Computed values

wurtzite CdTe (P63mc, No. 186) by Stillinger-Weber (force field) → bulk modulus B0 43 GPa; vs experimental value: CdTe (zincblende, F-43m): bulk modulus = 42 GPa
NbP2Ta (Imm2, No. 44) by DFT (PBE) → bulk modulus B0 197 GPa
B1 AsY by AM05 → bulk modulus B0 84 GPa
O6PbSrZr2 (Cmmm, No. 65) by SevenNet-0+D3(BJ) (machine-learned potential) → bulk modulus B0 154 GPa
In4N3P (P-43m, No. 215) by MACE-MPA-0 (machine-learned potential) → bulk modulus B0 108 GPa
fluorite-type Al2Au by DFT (r2SCAN) → bulk modulus B0 120 GPa
alpha-F3Ga by DFT (PBEsol) → bulk modulus B0 42 GPa; vs experimental value: bulk modulus = 28 GPa (powder, angle-dispersive X-ray diffraction up to 10 GPa)
AsGaInP (R3m, No. 160) by PET-OMAD-S (machine-learned potential) → bulk modulus B0 63 GPa
Mg4SnSiO8 (F-43m) by DFT (r2SCAN) → bulk modulus B0 166 GPa
C3Hf2Ti (P-3m1, No. 164) by SevenNet-l3i5 (machine-learned potential) → bulk modulus B0 246 GPa
Cs2AgLaCl6 (Fm-3m) by PET-MAD-S 1.6 (machine-learned potential) → bulk modulus B0 24 GPa
MoTi (Pm-3m, No. 221), in the unit cell of NbTi by DFT (PBEsol) → bulk modulus B0 129 GPa